Calculated properties

According to MS1, LaHgO6I in P312 has an average volume per atom of 15.2 Å^3/atom.

At the MACE-MPA-0 (machine-learned potential) level, CsRb2Na3P2 in R-3m shows an average volume per atom of 37.3 Å^3/atom.

At the PET-OMAD-S+D3(BJ) (machine-learned potential) level, 3R-silver indium oxide shows an average volume per atom of 14.4 Å^3/atom. As measured, it has a volume of 14.63 Å³/atom (diffraction).

According to HSE06+D3, ordered Si0.25Ge0.75Cl2 in Pm has an average volume per atom of 30.9 Å^3/atom.

According to PET-OMAD-S (machine-learned potential), Tl2ZrCl4Br2 in C2/m has an average volume per atom of 29.2 Å^3/atom.

At the DFT (PBEsol) level, ScGaAlN3 in I4mm (+1.5% (110) biaxial strain) shows an average volume per atom of 9.9 Å^3/atom.

At the DFT (r2SCAN) level, Mg4La2AlInO2 in I4/mmm shows an average volume per atom of 20.5 Å^3/atom.

At the hybrid DFT (HSE06) level, OsO2 (osmium dioxide) in Pa-3 shows an average volume per atom of 9.5 Å^3/atom. Measurements on OsO2 (P42/mnm) find a volume of 10.75 Å³/atom (diffraction).